First-principles data

With r2SCAN, we obtain for tetragonal Be4Li2P2Si (I4/mmm, No. 139) a magnetic moment of 0.00 μ_B/atom.
Calculations on the orthorhombic Cu3Li7Na4SiTe9 (710) surface (C2221, No. 20) with r2SCAN yield a specific surface energy of 0.28 J m⁻².
With r2SCAN+U, we obtain for triclinic BF24Fe7 (P1, No. 1) a largest atomic magnetic moment of 4.08 Bohr magnetons, a J_s of 0.14 T and an energy advantage of parallel spin alignment over the best alternative arrangement of -125 meV per magnetic atom.
Measurements on CuCr2O4 (I41/amd) find a volume of 10.13 Å³/atom (295 K, diffraction). With r2SCAN+U, we obtain for tetragonal copper(II) chromite (I41/amd, No. 141) a cell volume per atom of 10.2 A^3/atom.
With r2SCAN, we obtain for trigonal Co2FePd3 (P-3m1, No. 164) a largest atomic magnetic moment of 3.33 Bohr magnetons, a J_s of 1.17 T, an unsigned degree of spin polarisation at E_F of 54 % and an energy advantage of parallel spin alignment over the best alternative arrangement of 31 meV per magnetic atom.
With HSE06, we obtain for rhombohedral CaS3V2 (R-3c, No. 167) a calculated electronic band gap of 3.30 eV.
Calculations on the triclinic Bi6O12Ru (20-1) surface (P-1, No. 2) with r2SCAN yield a specific surface energy of 0.45 J m⁻².
With r2SCAN, we obtain for monoclinic GeO6Zr2 (P21/c, No. 14) a crystal density of 6.00 g/cm^3 and a cohesive energy of 6.69 eV per atom.
With r2SCAN, we obtain for the tetragonal LiO8Rb3 (112) surface (I4/mmm, No. 139) a VBM depth below vacuum of 4.22 eV.
Calculations on rhombohedral B2Cu3Si3 (R-3m, No. 166) with r2SCAN yield a crystal density of 4.49 g/cm^3, a ΔE vs. competing phases of 345 meV atom⁻¹, a cohesive energy of 4.47 eV per atom and a DOS(E_F) of 0.33 per eV per atom.
Calculations on tetragonal Cu4Si3 (I-4m2, No. 119) with PET-MAD, harmonic, on a structure that the potential relaxed and DFT didn't yield a lowest zone-center optical phonon frequency (MLIP, imaginary shown as negative) of 16 cm⁻¹, a maximum phonon frequency at Γ from a machine-learned interatomic potential (no NAC) of 523 cm⁻¹, a minimum phonon frequency over cell-doubling q-points with a machine-learned interatomic potential (negative values denote imaginary frequencies) of -14 cm⁻¹, a frequency of the most unstable phonon mode with a machine-learned interatomic potential (negative, or 0 if all modes are stable) of -14 cm⁻¹ and a phonon ω_max (MLIP) of 523 cm⁻¹.
With HSE06, we obtain for orthorhombic Cl2Mn2Te (Ibam, No. 72) a calculated electronic band gap of 3.35 eV.
In experiments on HgSe (F-43m), the bulk modulus is 50 GPa (zincblende). Calculations on zinc-blende HgSe (F-43m) with r2SCAN+rVV10 yield a bulk modulus K of 53 GPa.
Calculations on monoclinic Al2HfSe5 (C2/m, No. 12) with r2SCAN+rVV10 yield a cell volume per atom of 25.1 A^3/atom.
With PBEsol, we obtain for cubic Mn2TaTi (Fm-3m, No. 225) a crystal density of 10.59 g/cm^3, a ΔE vs. competing phases of -16 meV atom⁻¹ and a DOS(E_F) of 0.85 per eV per atom.
With r2SCAN0, we obtain for tetragonal Cl2CsLi (P4/nmm, No. 129) a calculated direct gap E_g^dir of 7.84 eV, a crystal density of 3.09 g/cm^3 and a ΔE vs. competing phases of 8 meV atom⁻¹.